Computed values

compound, space group, case, theory, remark, result, experiment
alpha-quartz SiO₂, P3₁21, "(101̄0) surface, slab thickness = 11.6 Å", DFT-r2SCAN, -, EA 4.4 eV, SiO2 (amorphous): electron affinity 0.9 eV (298 K)
Al2PAs, Cm, "Cd substituting for Al (site 5 of 6), 5.56% Cd", DFT-r2SCAN, -, computed maximum bandgap in the neighbourhood of the Fermi energy 1.552 eV; computed ε(lowest unoccupied) − ε(highest occupied) 0.000 eV, -
Ga4AlPN4, Imm2, -, SevenNet-0 (machine-learned potential), -, GH 53.10 GPa; aggregate Young's modulus Y (VRH) 138.1 GPa; largest normal-mode wavenumber at the simulation cell's Brillouin-zone center 543.9 cm⁻¹; ΔH_mix relative to Ga₄AlP₅ (Imm2) and Ga₄AlN₅ (Imm2) 279.8 meV atom⁻¹, -
cubic BAs, F-43m, "(110) surface, 15.3 Å film", DFT-PBE, -, computed band-gap energy 0.3 eV, "BAs (cubic, F-43m): band gap 2.1 eV (single crystal, (110) face, approximate, interior of cleaved surface, p-type, possible tip-induced band bending, scanning tunnelling spectroscopy)"
GaSb, -, "(110) surface, slab thickness = 12.8 Å", DFT (LDA), -, IP 4.6 eV, ionisation energy 4.91 eV ((110) face)
orthorhombic Co₂NiSi₆, Immm, "(110) surface, slab thickness = 9.2 Å", DFT (LDA), -, surface energy σ 1.7 J/m^2, -
rhombohedral ordered Mg₀.₂Zn₀.₈S, R3m, "(112̄0) surface, slab thickness = 3.9 Å", DFT-PBE, -, EA 3.2 eV, -
rhombohedral ordered LiTa₀.₅Nb₀.₅O₃, R3, "neutral Ta-site vacancy, calculated in a cell of 40 atoms", WC, -, net spin magnetization integrated over the cell 5 μB; maximum local spin moment 0.954 μB, -
Ag2CuAl9, P4/mmm, "neutral Al vacancy (site 3 of 4), 24-atom cell", DFT-r2SCAN, doubtful, D(E) averaged from about 0.4 eV below to about 0.4 eV above EF 0.344 states/eV per atom, -
Mg3Sb2, C2/m, "neutral Sb vacancy, under -2% of biaxial strain in the (10-10) plane, 30-atom cell", DFT-PBEsol, -, average outward displacement of the defect's nearest neighbors -0.112 Å; largest displacement of a host atom 0.463 Å, -
tetragonal KMn₂As₂, I4/mmm, "Co replacing Mn, 1-in-10 replacement", PET-OMat-S (machine-learned potential), -, substitution energy E_sub -0.2 eV, -
rhombohedral PtAu, R3̄m, "(112̄0) surface, slab thickness = 5.6 Å", DFT-PBEsol, -, computed band-gap energy 0.0 eV, "bulk Au0.5Pt0.5 (alloy): band gap 0 eV (metallic, no gap)"
orthorhombic Ca₂AgGe, Amm2, "(010) surface, slab thickness = 5.8 Å", DFT-PBEsol, -, average nearest-neighbor distance 2.853 Å; slab thickness between the outermost nuclei 3.720 Å; minimum nearest-neighbour distance 2.643 Å, -
rhombohedral TiNbC₂, R3̄m, "(101̄0) surface, slab thickness = 5.4 Å", DFT-PBE, -, D(E) averaged from about 0.2 eV below to about 0.2 eV above EF 0.629 states/eV per atom, -
monoclinic ordered Zr₀.₅Hf₀.₂₅Ti₀.₂₅GeSi, C2, -, MS2, doubtful: it includes the strain energy of another functional's geometry, ΔEf -0.5 eV per atom, -
3R-Ta₂CS₂, -, "P replacing S, 1-in-14 replacement", PET-OMat-S (machine-learned potential), doubtful: it includes the strain energy of another functional's geometry, substitution energy E_sub 1.5 eV, -
alpha′-Ag₃In, -, "(111) surface, slab thickness = 9.8 Å", DFT-PBE, -, surface energy σ 0.6 J/m^2, -
monoclinic RuRh, C2, "(100) surface, slab thickness = 12.6 Å", DFT-PBEsol, -, D(E) averaged from about 0.2 eV below to about 0.2 eV above EF 1.143 states/eV per atom, -
monoclinic Lu₂AgLiS₄, Pm, -, DFT-PBEsol, -, volume per atom 21 A^3/atom, -
trigonal InGa₂SbAs₂, P3m1, "(112̄0) surface, slab thickness = 6.4 Å", DFT-PBE, -, IP 4.8 eV, -
hexagonal TaMoC₂, P6̄m2, -, DFT-r2SCAN, -, volume per atom 11 A^3/atom, -
OsSi, R3, "neutral Si-on-Os antisite (13-fold site), under +1% of biaxial strain in the (111) plane, 32-atom cell", PBEsol0, -, computed maximum bandgap in the neighbourhood of the Fermi energy 0.706 eV; computed ε(lowest unoccupied) − ε(highest occupied) 0.000 eV, "undoped OsSi (cubic FeSi type, P213): band gap 0.34 eV (300 K)"
monoclinic TaNbC, P2/m, -, DFT-PBE, -, lattice parameter along the a axis 4.976 Å; lattice constant b 3.130 Å; unit cell dimension c 10.84 Å, -
cubic Ba₂ZnTeO₆, Fm3̄m, "Au replacing Zn, 1-in-4 replacement", DFT-PBE, doubtful, computed maximum bandgap in the neighbourhood of the Fermi energy 0.325 eV, "undoped Ba2ZnTeO6 (12-layer polytype, R-3m): band gap 3.52 eV (powder, UV-visible absorption)"